Computed values

Q: What does PET-MAD-S 1.6 (machine-learned potential) give for TaWSe4 (C2/m) (remark: doubtful: it includes the strain energy of another functional's geometry)?
A: The formation energy is -0.76 eV/atom.

Task: estimate the HSE06@PBE result for a V_O⁰ center (site 2 of 6) in hafnium zirconium oxide HfZr3O8 (Amm2, no. 38) (24 atoms/cell).
Answer: calculated widest gap near the Fermi level 3.661 eV and calculated gap between filled and empty levels 2.013 eV

Q: What does GGA-PBEsol give for LaYScAlO6 (I-4)?
A: The volume is 11.5 Å³/atom.

Task: estimate the MACE-MPA-0 (machine-learned potential) result for the tungsten titanium oxide WTi3O8 (C222, no. 21).
Answer: volume 12.3 Å³/atom

Task: estimate the GGA-PBEsol result for the cadmium aluminum selenide CdAl2Se4 (C2, no. 5).
Answer: volume 25.3 Å³/atom
Experiment gives CdAl2Se4 (I-4) a volume of 25.20 Å³/atom (diffraction).

Q: What does GGA-PBEsol give for a V_Zn⁰ center (site 3 of 3) in Mg2 S4 Se1 Zn3 (R3m, no. 160) (40 atoms/cell) (remark: doubtful: the moment doesn't fit the electron count, so bands are partly filled on this k-mesh)?
A: The net spin moment of the cell is 1.558 μB and the largest spin moment on one atom is 0.194 μB.

Q: What does MACE-MPA-0 (machine-learned potential) give for a (010) slab of B3 N2 P1 (Cm, no. 8) (thickness t = 5.3 Å) (remark: doubtful)?
A: The surface energy is 1.68 J/m2.

Task: estimate the GGA-PBE result for a Hg_Al center (site 1 of 2) in intermetallic NbNiAl2 (I-4m2, no. 119) (1-in-18 replacement).
Answer: substitution energy 1.71 eV

Task: estimate the GGA-PBE result for RhCo2 (P-3m1).
Answer: volume 12.3 Å³/atom

Task: estimate the PET-OMat-S (machine-learned potential) result for a Bi_Ge center in Ge1 Si4 (Imma, no. 74) (1-in-6 replacement).
Answer: substitution energy 1.64 eV

Q: What does HSE give for a two-dimensional structure of Bi1 Sb1 Te3?
A: The calculated widest gap near the Fermi level is 1.169 eV and the calculated gap between filled and empty levels is 1.169 eV.

Task: estimate the MACE-MPA-0+D3(BJ) (machine-learned potential) result for a (110) slab of zirconium tin sulfide ZrSnS4 (Imma, no. 74) (thickness t = 7.6 Å).
Answer: surface energy 0.60 J/m2

Q: What does BLYP give for a sheet of InGaSSe (remark: doubtful)?
A: The electron affinity is 4.52 eV.

Q: What does WC give for a H_i⁰ center in sodium aluminum silicide NaAlSi (P4/nmm, no. 129) (24 atoms/cell) (remark: doubtful: the average over energy may be far from the value at the Fermi level itself, and can even change the other way)?
A: The density of states within about 0.4 eV of the Fermi level is 0.171 states/eV per atom.

Task: estimate the mBJ result for a P_S center (next to 1 Zn) in yttrium magnesium zinc sulfide Y4MgZnS8 (F-43m, no. 216) (12.5% P doping).
Answer: calculated widest gap near the Fermi level 0.841 eV and calculated gap between filled and empty levels 0.000 eV

Q: What does GGA-PBEsol give for the lanthanum yttrium oxide LaYO3 (P3m1, no. 156)?
A: The volume is 14.6 Å³/atom.

Task: estimate the GGA-PBEsol result for intermetallic AuAg (Pmmn, no. 59).
Answer: lattice constant a 2.859 Å, lattice constant b 4.082 Å, lattice constant c 5.751 Å, density 15.08 g/cm³, mean distance to the nearest neighbour 2.859 Å and shortest distance between two atoms 2.859 Å

Q: What does GGA-PBEsol give for Sn substituting for Al (site 3 of 3) in GaAl3B2N6 (Cm) (1 in 9)?
A: The substitution energy is 5.99 eV.

Task: estimate the DFT-LDA result for a (010) slab of scandium gallium nitride ScGaN2 (Pmmn, no. 59) (thickness t = 9.0 Å).
Answer: electron affinity 3.12 eV

Q: What does r²SCAN give for the barium aluminum titanium oxide BaAl2TiO6 (R-3, no. 148) (remark: doubtful: it includes the strain energy of another functional's geometry)?
A: The formation energy is -3.31 eV/atom.

Q: What does SCAN give for a (111) slab of vacancy-ordered double perovskite Rb2TiCl6 (Fm-3m, no. 225) (thickness t = 5.9 Å)?
A: The ionization energy is 7.14 eV.

Task: estimate the PBEsol+D3 result for a V_Si⁰ center (site 3 of 5) in C3 Si5 (Pm, no. 6) (32 atoms/cell).
Answer: density of states within about 0.4 eV of the Fermi level 0.106 states/eV per atom

Task: estimate the HSE06@PBE result for a (11-20) slab of Cl1 Li1 N1 Y1 (R3m, no. 160) (thickness t = 3.5 Å).
Answer: calculated smallest direct gap 2.855 eV

Task: estimate the GGA-PBE result for a Bi_Ge center (next to 4 Si) in Ge3 Si2 Sn1 (P3m1, no. 156) (1-in-12 replacement).
Answer: lattice constant a 4.155 Å, lattice constant c 10.15 Å, mean distance from the doped site to its 4 nearest neighbours 2.733 Å and change in volume per atom 3.395 %